compound & symmetry & system & theory & remark & calculated E$_{gap}$ [eV] & expt. \\
\hline
ScRuGa & Imma & - & HISS & - & 0.00 & - \\
PrNi2In & Pmma & - & LDA+U & - & 0.00 & - \\
CoNiAu2Cu2In2 & P-4m2 & 1 + 1 superlattice & HSE06 & not the ground state & 0.00 & - \\
CsPbAs & R3m, rhombohedral & - & HSE06 & - & 0.73 & - \\
KNaCu$_2$TeSe & P$\bar{3}$m1, trigonal & superlattice with 2/2 periodicity & PBEsol & - & 0.00 & - \\
Sn$_3$Pb$_3$S$_2$Te$_4$ & Pm, monoclinic & - & mBJ & - & 0.38 & - \\
CaCoRuSiGe & P4mm, tetragonal & superlattice with 2/2 periodicity & r²SCAN & - & 0.00 & - \\
Sn4SSe3 & Pm & - & MS2 & - & 0.62 & Sn4SSe3 (alloy, Pnma): band gap = 0.99 eV (77 K) \\
Zr$_2$Mn$_2$Co$_2$SnPb & Pmn2$_1$, orthorhombic & superlattice with 2/2 periodicity & HSE06 & doubtful: the cells may be in different spin or electronic states, so their differences needn't come from the stated change & 0.00 & - \\
Hf$_2$Cu$_2$SnSiP$_2$ & P$\bar{4}$m2, tetragonal & - & r²SCAN & - & 0.00 & - \\
ZnSe & - & - & HSE06 & - & 2.33 & band gap = 2.71 eV (298 K) \\
AlSiSb & P3m1, trigonal & - & MS2 & - & 0.63 & - \\